First-principles data

1. CrC6O6 (Pnma): vdW-DF-cx lattice constant a 11.838 Å, lattice constant b 11.122 Å, lattice constant c 6.339 Å; vs experiment: a = 11.769, b = 11.092, c = 6.332 Å (diffraction, on the paper's own axes)
2. orthorhombic YFeO3 (Pnma), on the r2SCAN+U structure: r²SCAN+U with independent particles and HSE06's gap, at 589 nm refractive index 2.25, birefringence 0.0545; vs experiment: size of the birefringence = 0.034 (single crystal, n_a - n_b, light along c, wavelengths 1100-1800 nm; later compensator data somewhat smaller, polarization rotation spectrum)